Calculations on YMgAu [P$\bar{6}$2m] with DFT-r2SCAN yield a width of hyperbolic range of 0.00 eV and a mean interband ε2 from 800 to 2500 nm of 36.

Calculations on CaLaIn$_6$ [P4/mmm] with DFT-r2SCAN yield a mean Bader charge (Ca) of 1.29 e, a mean Bader charge (La) of 1.23 e and a mean Bader charge (In) of -0.42 e.

Calculations on C$_{10}$H$_{15}$ClN$_4$O$_2$S [P$\bar{1}$] with r2SCAN+rVV10 yield a mean Bader basin volume (C) of 8.6 Å³, a mean Bader basin volume (H) of 5.1 Å³, a mean Bader basin volume (O) of 16.1 Å³, a mean Bader basin volume (N) of 12.7 Å³, a mean Bader basin volume (S) of 29.0 Å³ and a mean Bader basin volume (Cl) of 36.2 Å³.

With r2SCAN+U shifted to the HSE06 gap, we obtain for NaCeIn2Br6 [R3] an onset of direct absorption at 1 per μm of 4.75 eV, a theoretical onset above band gap of 0.60 eV, an onset of direct absorption at 10 per μm of 5.94 eV, a direct absorption at 589 nm of 0.00 per μm and an efficiency of an ideal solar cell 0.5 μm thick by direct absorption of 0.0 %.

With r2SCAN+rVV10, we obtain for ordered Sn$_{0.25}$Ge$_{0.75}$Te [R3m] a shear modulus of 24.1 GPa, a Young's modulus of 58.6 GPa, a Poisson ratio of 0.22, a density of 6.10 g/cm³, a hydrostatic bulk modulus of 31.6 GPa and a universal anisotropy index of 3.0. In experiments on Sn0.25Ge0.75Te (alloy, R3m), the shear modulus is 16.5 GPa (resonant ultrasound spectroscopy at room temperature), the Young's modulus is 42.9 GPa (resonant ultrasound spectroscopy at room temperature), the Poisson's ratio is 0.29 (resonant ultrasound spectroscopy at room temperature) and the bulk modulus is 34 GPa (resonant ultrasound spectroscopy at room temperature).

Calculations on marcasite-type FeSe$_2$ [Pnnm] with DFT-HSE06 yield a theoretical least direct gap of 2.20 eV and a theoretical band gap with spin-orbit coupling of 1.57 eV. In experiments on it, the band gap is 1.0 eV (orthorhombic).

With DFT-r2SCAN, we obtain for Ba2Ag4Au3In [P-4m2] a mean Bader basin volume (Ba) of 26.7 Å³, a mean Bader basin volume (Ag) of 22.3 Å³, a mean Bader basin volume (Au) of 27.2 Å³ and a mean Bader basin volume (In) of 23.5 Å³.

With DFT-HSE06, we obtain for Ag2TiTe3O12 [C2/m] a theoretical least direct gap of 2.67 eV, a theoretical band gap with spin-orbit coupling of 2.47 eV and a theoretical least direct gap with spin-orbit coupling of 2.57 eV.

With DFT-r2SCAN, we obtain for ScCuZn$_{11}$ [C2/m] a width of hyperbolic range of 0.00 eV and a mean interband ε2 from 800 to 2500 nm of 42.

With DFT-r2SCAN, we obtain for NbNiIrGa [I-4m2] a field gradient Vzz (Nb) of 1.92 ×10²¹ V/m², a field gradient's asymmetry (Nb) of 0.00, a quadrupole coupling size (Nb) of 14.8 MHz, a highest NQR line (Nb) of 2.47 MHz, a field gradient Vzz (Ni) of -4.95 ×10²¹ V/m² and a field gradient's asymmetry (Ni) of 0.00.

Calculations on BiP [C2/m] with r2SCAN+rVV10 yield an absorption of a small sphere in water (400 to 700 nm) of 26 μm²/μm³ and an absorption of a small sphere in water (700 to 1350 nm) of 2.8 μm²/μm³.

With DFT-r2SCAN, we obtain for NbAsO4 [Pnna] an electrons per atom (filled shells, Nb 4d) of 2.5, a band centre from the valence band top (filled shells, Nb 4d) of -3.79 eV, an electrons per atom (filled shells, As 4s) of 1.5, a band centre from the valence band top (filled shells, As 4s) of -7.22 eV, an electrons per atom (filled shells, As 4p) of 1.6 and a band centre from the valence band top (filled shells, As 4p) of -4.08 eV.